Calculated properties

When GeSiO4 (Cmmm, no. 65) is calculated with r2SCAN (remark: doubtful: it includes the strain energy of another functional's geometry), the formation energy is -2.35 eV per atom.
We ran PBEsol on a (11-20) slab of In2BAs3 (P3m1, no. 156) (6.0 Å film) and found that its electron affinity is 4.26 eV.
When Zn3CdHg2S6 (P1, no. 1) is calculated with r2SCAN, the mean electron effective mass is 0.14 electron masses.
We ran PET-MAD-S 1.6 (machine-learned potential) on CdPbSnS3 (Pm, no. 6) and found that its volume is 24.9 Å³ per atom.
When Sc3InN4 (Cmmm, no. 65) is calculated with PBE, the computed band gap is 0.81 eV.
We ran rev-vdW-DF2 on an isolated sheet of orthorhombic germanium(II) sulfide (Pnma, no. 62) (2 layers) (remark: doubtful) and found that its cleavage energy is 0.52 J/m².
When the (110) surface of CaCl2 (Fm-3m) (9.4 Å film) is calculated with LDA, the ionization potential is 6.44 eV.
When a (1 0 0) slab of SnGeSi4 (Imm2, no. 44) (8.1 Å film, hydrogen-capped) is calculated with PBE, the computed smallest direct gap is 0.932 eV.
When an As dopant on a S site (AsS) in Ga4Se3S (P3m1, no. 156) (1 in 4) is calculated with PBE+D3(BJ) (remark: doubtful: the moment doesn't fit the electron count, so bands are partly filled on this k-mesh), the net spin moment of the cell is 0.555 μB and the largest spin moment on one atom is 0.047 μB.
When Pt2Ni2Cd3Sn3 (Pm, no. 6) is calculated with MACE-MPA-0 (machine-learned potential), the formation energy is -0.25 eV per atom.
When a (001)-oriented slab of Sc2InN3 (about 10 Å thick ({110} on the underlying cubic axes)) is calculated with PBEsol, the electron affinity is 3.11 eV.
When Tl3NSe3 (R3m, no. 160) is calculated with LDA, the computed band gap is 0.00 eV.
We ran PW91 on a (1 0 1) slab of C16 Zr2Ni (I4/mcm, no. 140) (10.2 Å film) and found that its work function is 2.93 eV.
When tungsten mononitride (P6_3mc, no. 186) is calculated with AM05, the density of states within about 0.4 eV of the Fermi level is 0.674 states/eV per atom.
We ran rev-vdW-DF2 on the (100) surface of TaNbN2 (Imm2) (8.9 Å film) and found that its work function is 4.49 eV.
When a neutral Sr vacancy (VSr) in Sr2RuNbO6 (I4/m, no. 87) (30-atom cell) is calculated with PBE, the largest spin moment on one atom is 1.230 μB.
We ran PBEsol on vacancy-ordered double perovskite cesium tin(IV) bromide and found that its density is 4.548 g/cm³, its mean distance to the nearest neighbour is 2.890 Å, its lattice constant a is 10.81 Å and its mean distance from Br to its nearest neighbour is 2.624 Å. Experiment gives Cs2SnBr6 (Fm-3m) a = 10.826 Å (cubic vacancy-ordered perovskite, powder XRD).
When a P dopant on a S site (PS) in sodium thiochromite (R-3m, no. 166) (under -3% of biaxial strain in the (0001) plane, 1 in 14) is calculated with PBEsol, the lattice constant a is 3.431 Å, the lattice constant c is 19.81 Å, the mean distance from the doped site to its 3 nearest neighbours is 2.343 Å and the change in volume per atom is 0.459 %.
When LaYO2I2 (Imma, no. 74) is calculated with SevenNet-l3i5+D3(BJ) (machine-learned potential), the shear modulus (Hill average) is 18.36 GPa, the Young's modulus (Hill average) is 45.89 GPa, the highest zone-centre vibration of the computed cell is 535.4 cm⁻¹, the energy of mixing from LaOI and YOI in the P4/nmm structure is 12.05 meV/atom and the Poisson's ratio (Hill average) is 0.250.
When a P dopant on a Te site (PTe) (next to 2 Bi and 1 Sb) in Sc2BiSbSe4Te2 (P1, no. 1) (1 in 6) is calculated with PBE+D3(BJ), the substitution energy is 0.71 eV.
When Cr2TaNbO8 (C222, no. 21) is calculated with r2SCAN (remark: doubtful: it includes the strain energy of another functional's geometry), the formation energy is -2.73 eV per atom.
When the (11-20) surface of CdHgS2 (R3m) (10.5 Å film) is calculated with PBEsol (remark: doubtful: it includes the strain energy of another functional's geometry), the surface energy is 0.33 J/m².
When a C dopant on a N site (C_N) (next to 3 Nb and 3 Ta) in TaNb2V3N6 (P-6m2, no. 187) (16.7% C) is calculated with PBE, the lattice constant a is 2.883 Å, the lattice constant c is 16.59 Å, the mean distance from the doped site to its 6 nearest neighbours is 2.204 Å and the change in volume per atom is 0.998 %.
When a (1 1 0) slab of Fe3Sn (Fm-3m, no. 225) (6.3 Å film) is calculated with PBEsol, the mean distance to the nearest neighbour is 2.520 Å, the distance between the film's outermost nuclei is 4.768 Å and the shortest distance between two atoms is 2.471 Å.
When a (1 1 1) slab of diruthenium phosphide (Fm-3m, no. 225) (6.3 Å film) is calculated with r2SCAN+rVV10, the density of states within about 0.2 eV of the Fermi level is 1.341 states/eV per atom.
We ran MACE-MPA-0 (machine-learned potential) on MgCd2ZnO4 (Amm2, no. 38) and found that its bulk modulus is 96 GPa.
When a neutral S vacancy (VS) in RbInS2 (I4/mcm, no. 140) (32-atom cell, from the pure elements) is calculated with PBEsol, the formation energy is 2.45 eV.
When In4GaSb5 (Imm2) is calculated with SCAN (remark: doubtful: it includes the strain energy of another functional's geometry), the formation energy is -0.17 eV per atom.
We ran PET-OMat-S (machine-learned potential) on a neutral Mg-on-Hg antisite defect (MgHg) in MgHgS2 (R3m, no. 160) (28-atom cell, from the pure elements) and found that its formation energy is -2.62 eV.
When a sheet of Bi2Te3 (R-3m) (1 layer) is calculated with PBE+D3, the electron affinity is 4.31 eV. In experiments on Bi2Te3 (R-3m), the electron affinity is 5.2 eV.
We ran PBE0@PBE on a (0001) slab of rhombohedral indium sesquioxide (9.8 Å film) and found that its electron affinity is 4.64 eV. Measurements on In2O3 (Ia-3) find an electron affinity of 4.5 eV.
When a (110) film of InSb (about 12 Å thick) is calculated with PBEsol, the ionization potential is 4.54 eV.